DFT results

At the PBE0@PBE level, InP3O9 [Cc] (+0.8% biaxial strain in the (001) plane) shows a theoretical smallest direct gap of 7.006 eV.

At the DFT (r2SCAN) level, Ta6NbC7 (tantalum niobium carbide) [Immm] (under biaxial strain of +1% in the (010) plane) shows a density of states within about 0.4 eV of the Fermi level of 0.315 states/eV per atom, an energy relative to the unstrained cell of 5.802 meV/atom and a mean in-plane stress, positive in tension of 8.046 GPa.

At the DFT (PBEsol) level, ordered Ba0.5Ca0.5Mg2P2 [P2/m] (under biaxial strain of +1% in the (100) plane) shows a hole mass (harmonic mean over directions) of 0.330 m_e, an energy relative to the unstrained cell of 1.724 meV/atom and a mean in-plane stress, positive in tension of 1.224 GPa.

At the GFN1-xTB (tight binding) level, Co2NiSi6 [I4/mmm] (+2% uniaxial strain along [110], other dimensions held) shows an energy relative to the unstrained cell of 2.617 meV/atom and a uniaxial stress, positive in tension of 2.867 GPa.

At the DFT (PBE) level, ordered Si0.5Ge2.5N4 [Cc] shows a mean electron effective mass of 0.31 m_e.

At the CHGNet 0.3.0 (machine-learned potential) level, half-Heusler MgNiBi [F-43m] shows a lowest optical phonon at the zone centre (negative if imaginary) of 82.26 cm⁻¹.

When MnPd2Sb (Fm-3m) is measured, the saturation moment per atom is 1.1 μB (powder). According to DFT (PBE), MnPd2Sb (manganese palladium antimonide) [P4/mmm] (ferromagnetic (110) sheets with alternating magnetization) has a net magnetic moment of 0.00 μB/atom.

At the WC level, Sn2Pb4C3Ge3 [P3m1] shows a density of states within about 0.4 eV of the Fermi level of 0.324 states/eV per atom.

According to DFT (PBEsol), a two-dimensional crystal of MnI2 (manganese iodide) (lattice parameters set to MgI2 values) has a lowest optical phonon at the zone centre (negative if imaginary) of 60.81 cm⁻¹.

According to DFT (PBE), ordered Ga0.5Al0.5P0.5Sb0.5 [Cm] has a volume of 25.1 Å³/atom.

According to DFT (PBEsol), WSiC2 [P63mc] (under biaxial strain of -1% in the (11-20) plane) has a density of states within about 0.2 eV of the Fermi level of 0.456 states/eV per atom, an energy relative to the unstrained cell of 3.477 meV/atom and a mean in-plane stress, positive in tension of -4.814 GPa.

Measurements on GaAlO3 (alloy, R-3c) find a band gap of 6.45 eV (film, XPS energy-loss onset). According to PBE0@PBE, GaAlO3 (gallium aluminum oxide) [Cm] (under 6 GPa pressure) has a theoretical band gap of 6.07 eV.

At the rev-vdW-DF2 level, GaY2BN4 [Pmm2] shows a mean electron effective mass of 0.19 m_e.

At the DFT (PBEsol) level, a two-dimensional crystal of TiSSe (+1.2% in-plane uniaxial strain perpendicular to the shortest lattice vector) shows a transverse strain in the plane of -0.259 %.

According to Stillinger-Weber (force field), ordered Hg0.25Zn0.75S0.5Se0.5 [Cm] (uniaxially strained by +1.5% along [100], zero transverse strain) has an energy relative to the unstrained cell of 1.799 meV/atom and a uniaxial stress, positive in tension of 1.709 GPa.

According to DFT (PBEsol), SrIn2P2 (strontium indium phosphide) [P63/mmc] (+3% strain applied along the [0001] axis) has a mean electron effective mass of 0.06 m_e.

According to DFT (r2SCAN), ordered PbHf0.5Ti0.5O3 [P4mm] (remark: doubtful) has a lattice constant c of 4.210 Å and a shortest distance from Pb to another atom of 2.543 Å.

According to DFT (PBEsol), Mg2GeZnO4 [P4mm] (on the lattice of Mg2CdZnO4) has a mean distance to the nearest neighbour of 2.045 Å and a mean distance from the Ge site to its 6 nearest neighbours of 2.254 Å.

According to MACE-MPA-0 (machine-learned potential), Ti4CrC5 (titanium chromium carbide) [R-3m] (under biaxial strain of -1.5% in the (0001) plane) has a volume of 9.5 Å³/atom.

At the DFT (PBE) level, Ga2NSb [P3m1] (lattice parameters set to Ga2NAs values) shows a density of states within about 0.4 eV of the Fermi level of 0.255 states/eV per atom.

At the r²SCAN+D3(BJ) level, ordered TaW0.5Mo0.5S4 [Pmm2] (under biaxial strain of -2% in the (010) plane) shows a volume of 18.0 Å³/atom.

As measured, unstrained InPS4 (I-4) has a volume of 23.87 Å³/atom (diffraction). According to DFT (PBEsol), InPS4 [I-4] (-1.5% biaxial strain in the (100) plane) has a volume of 23.4 Å³/atom.

At the DFT (r2SCAN) level, ordered NiGe0.5Si0.5 [Pmc21] (under biaxial strain of +3% in the (001) plane) shows a volume of 13.0 Å³/atom.

According to vdW-DF-cx, Ba2SnPbO6 [P4/mmm] has a formation energy of -2.15 eV/atom.